First-principles data

At the SevenNet-l3i5+D3(BJ) (machine-learned potential) level, Cs₂SnI₆ double perovskite shows an atomic volume of 43.7 Å³/atom. In experiments on Cs2SnI6 (Fm-3m), the volume is 43.67 Å³/atom (293 K, diffraction). According to GGA-PBEsol, Sn₂SiGeO₈ in #71 has an atomic volume of 10.4 Å³/atom. At the GGA-PBEsol level, SnSi₃ in #12 shows an atomic volume of 23.1 Å³/atom. At the LDA level, Bi2Sb6Se5STe6 in Pm shows an atomic volume of 28.6 Å³/atom. At the GGA-PBE level, Zr₂TiN₃ in #139 shows an atomic volume of 11.4 Å³/atom. According to PW91, Ga4AsPSb2 in Pm has an atomic volume of 26.0 Å³/atom. According to PET-OMAD-S (machine-learned potential), Zr₃CN in #161 has an atomic volume of 14.5 Å³/atom. At the RPBE level, TeMoO₆ in #103 shows an atomic volume of 13.9 Å³/atom. According to MACE-MPA-0 (machine-learned potential), YAl₅N₆ in #12 has an atomic volume of 9.6 Å³/atom. At the SevenNet-0 (machine-learned potential) level, LiCuS in #194 shows an atomic volume of 15.0 Å³/atom. At the PET-OMat-S (machine-learned potential) level, CuPt-ordered Ga₂PAs shows an atomic volume of 22.3 Å³/atom. At the MACE-MPA-0 (machine-learned potential) level, Pb₂STe in #156 shows an atomic volume of 32.5 Å³/atom. At the MACE-MPA-0 (machine-learned potential) level, WTiO4 in Pmn21 (remark: doubtful: it relaxed to a cell whose proportions differ from the given one's by over 8%) shows an atomic volume of 11.6 Å³/atom. At the PET-OMAD-S (machine-learned potential) level, GeSi₄ in #5 shows an atomic volume of 20.5 Å³/atom. According to AM05, CsRb₄Ca₂As₃ in #139 has an atomic volume of 36.7 Å³/atom. According to GGA-PBEsol, baddeleyite-type NbNO in P21/c has an atomic volume of 10.5 Å³/atom. Experimentally, it has a volume of 10.65 Å³/atom (diffraction). According to BLYP, Cs4HFI2 in Cmmm has an atomic volume of 44.2 Å³/atom. At the GGA-PBEsol level, Ni₂GeSi in #4 shows an atomic volume of 11.9 Å³/atom. At the PET-OMat-S (machine-learned potential) level, CrTaO₄ in #65 shows an atomic volume of 11.3 Å³/atom. According to MACE-MPA-0 (machine-learned potential), Li₄C₂PN₃ in #38 has an atomic volume of 13.5 Å³/atom. At the PBE+D3(BJ) level, K2AlInTe4 in I-42m shows an atomic volume of 32.4 Å³/atom. At the GGA-PBE level, Mg₂SnSiN₄ in #82 shows an atomic volume of 12.5 Å³/atom. At the GGA-PBE level, HfWN₂ in #187 shows an atomic volume of 11.1 Å³/atom. At the GGA-PBEsol level, Al₈As₃PSb₄ in #119 shows an atomic volume of 25.6 Å³/atom.